DFT results

[HSE06] GaAlPSb [Pmm2] (remark: doubtful: the step to a band edge, which was taken from another method's bands, may not hold here): computed band gap = 0.91 eV
[PBE] W2MoO9 [Cmmm], -1% uniaxial strain along [010]: computed band gap = 0.15 eV
[MS2] ScGaAl2P4 [P4/mmm]: computed band gap = 0.00 eV
[RPBE] InBAl2N4 [P-42m]: computed band gap = 1.89 eV
[PBEsol+D3(BJ)] SbBr4 [Cmmm], on the lattice of SbI4: computed band gap = 0.00 eV
[PBE0] HfTiSn3S5Se5 [P3m1]: computed band gap = 1.44 eV
[HSE06] In2GaAlAs4 [Pm], +1.5% biaxial strain in the (100) plane: computed band gap = 0.58 eV
[HSE06@PBE] GeBi3SbS7 [P3m1]: computed band gap = 0.98 eV
[HSE06@PBE] SnSiO4 [P-42_1m]: computed band gap = 3.58 eV
[PW91] RuVO4 [Cmmm]: computed band gap = 0.00 eV
[PBE0] indium(I) bromide [Pm-3m]: computed band gap = 2.36 eV [experiment: InBr (Cmcm): band gap = 2.13 eV (an indirect exciton gap, at 2 K, by wavelength-modulated absorption, on a single crystal)]
[PW91] TiSe2, sheet, -1.2% biaxial strain in its plane: computed band gap = 0.00 eV